DFT results

- cubic intermetallic MgLaAuAl (space group F-43m, No. 216), (110) surface plane, 7.6 Å thin film: PBE mean nearest-neighbour (NN) spacing 2.971 Å, film thickness (nucleus to nucleus) 5.840 Å, shortest interatomic distance 2.923 Å
- La2InGaO6 (space group R-3): PBE+D3 (remark: doubtful: it includes the strain energy of another functional's geometry) ΔE_f -2.59 eV per atom
- rhombohedral ZnGaPS (space group R3m, No. 160), (11-20) surface plane, 3.8 Å thin film: PBEsol E_vac − E_VBM 5.84 eV
- Ca2TiNbO6 (space group P4/mmm): MACE-MPA-0 (machine-learned potential) Γ-point frequency of the computational cell's topmost phonon branch 610.9 cm⁻¹
- Ge5C3 (space group P-43m): PBEsol cell volume per atom 14.4 Å3/atom
- rhombohedral lithium tantalum niobium oxide (Li2TaNbO6) (space group R3, No. 146): HSE06 (remark: doubtful: it includes the strain energy of another functional's geometry) enthalpy of mixing ΔH_mix from the R-3 end members LiNbO3 and LiTaO3 1.130 meV atom⁻¹
- tetragonal intermetallic RuCoAl2 (space group P4/mmm, No. 123), (110) surface plane, 8.2 Å thin film: RPBE E_vac − E_F 4.65 eV
- ZnSnSb2 (space group I-42d), (110) surface, 8.8 Å film: LDA mean nearest-neighbour (NN) spacing 2.642 Å, film thickness (nucleus to nucleus) 7.180 Å, shortest interatomic distance 2.572 Å
- rhombohedral SnBiSbTe4 (space group R3m, No. 160), As at the Te position (next to 3 Bi and 3 Sn), 1 out of 16: rev-vdW-DF2 calculated gap between the highest occupied and lowest unoccupied levels 0.000 eV
- tetragonal ZrO2, (100) surface plane, 5.4 Å thin film: LDA E_vac − E_VBM 5.13 eV
- intermetallic CoPt, (11-20) slab, around 8 Å thick, {110} surface in the parent cubic setting, substitutional Fe on the outermost Co sites: optB88-vdW N(E) within ~0.2 eV of E_F 1.127 states/eV per atom, spin polarisation in the vicinity of the Fermi level -60.38 %, largest atomic spin magnetic moment 3.188 μB
- trigonal HgMg3S2Se2 (space group P3m1, No. 156), (11-20) surface plane, 8.3 Å thin film: PBEsol surface formation energy 0.43 J/m^2
- spinel MgGa2O4 (space group Fd-3m), neutral Mg vacancy, 28-atom cell: PBEsol net spin magnetisation per cell 2 μB, largest atomic spin magnetic moment 0.413 μB
- monoclinic In2Al3As4Sb (space group Cm, No. 8): PBE a 7.368 Å, b-axis lattice constant 4.254 Å, length of lattice vector c 17.51 Å
- intermetallic PdPt, (101) slab, around 11 Å thick, {111} surface in the parent cubic setting, substitutional Au on the outermost Pd sites: WC (remark: doubtful) N(E) within ~0.2 eV of E_F 1.592 states/eV per atom
- L10 NiPt (space group P4/mmm, No. 123), (110) surface plane, 7.6 Å thin film: PBEsol N(E) within ~0.2 eV of E_F 1.647 states/eV per atom, spin polarisation in the vicinity of the Fermi level -44.04 %, largest atomic spin magnetic moment 0.742 μB
- orthorhombic rubidium potassium aluminum fluoride (RbKAl2F8) (space group Cmmm, No. 65): PBEsol average electron effective mass 0.51 m_0
- hexagonal tantalum niobium nitride (Ta2NbN3) (space group P-62m, No. 189), (10-10) surface plane, 13.5 Å thin film: PBE (remark: doubtful: it includes the strain energy of another functional's geometry) surface formation energy 3.26 J/m^2
- RuIr2 (space group P-3m1), (0001) surface, 6.7 Å film: PBEsol (remark: doubtful: it includes the strain energy of another functional's geometry) surface formation energy 2.44 J/m^2
- orthorhombic tantalum niobium germanide (Ta2NbGe6) (space group C222, No. 21), (001) surface plane, 20.4 Å thin film: PBEsol (remark: doubtful: it includes the strain energy of another functional's geometry) surface formation energy 2.06 J/m^2
- tetragonal zircon BiVO4 (space group I41/amd): PBE a 7.394 Å, length of lattice vector c 6.477 Å, density 6.076 g/cc, mean nearest-neighbour (NN) spacing 1.844 Å, shortest interatomic distance 1.730 Å [observed: a = 7.303, c = 6.458 Å (dreyerite, zircon type), density = 6.25 g/cm³ (dreyerite, X-ray)]
- 2H-Ge, (11-20) surface plane, 4.0 Å layer with hydrogen surface passivation: PBE E_vac − E_VBM 5.34 eV
- orthorhombic TaTiHf4Nb2Si8 (space group Cmmm, No. 65): r2SCAN N(E) within ~0.4 eV of E_F 0.466 states/eV per atom
- orthorhombic GaAlBAs3 (space group C2221, No. 20), Si at the B position, 1 out of 4: MACE-MPA-0+D3(BJ) (machine-learned potential) energy of substitution -0.68 eV
- hexagonal CdTe (space group P63mc, No. 186): PBEsol cell volume per atom 33.9 Å3/atom [observed: CdTe (F-43m): volume = 34.01 Å³/atom (diffraction)]
- stishovite (SiO2) (space group P42/mnm), (100) surface, 10.5 Å film: LAK electron affinity (EA) 3.66 eV [observed: SiO2 (amorphous): electron affinity = 0.9 eV (298 K)]
- Ruddlesden-Popper Ba2SnO4 (space group I4/mmm, No. 139): revPBE (remark: doubtful: it includes the strain energy of another functional's geometry) ΔE_f -2.15 eV per atom
- monoclinic SiC (space group Cm, No. 8), N at the C position (next to 2 C and 2 Si), 1 out of 15: LDA energy of substitution -1.58 eV
- rhombohedral cobalt nickel silicide (CoNiSi4) (space group R-3m, No. 166), (11-20) surface plane, 5.7 Å thin film: rev-vdW-DF2 (remark: doubtful: it includes the strain energy of another functional's geometry) surface formation energy 1.78 J/m^2
- rhombohedral Al5P2As3 (space group R3m, No. 160): PBEsol average electron effective mass 0.32 m_0
- rhombohedral HfZrCN (space group R3m, No. 160): PBE a 3.269 Å, length of lattice vector c 16.05 Å
- monoclinic tungsten titanium molybdenum telluride (WTiMo2Te8) (space group Cm, No. 8), neutral W interstitial, supercell size: 24 atoms, reference: pure elements: r2SCAN (remark: doubtful: it includes the strain energy of another functional's geometry) defect formation enthalpy ΔH_f 1.63 eV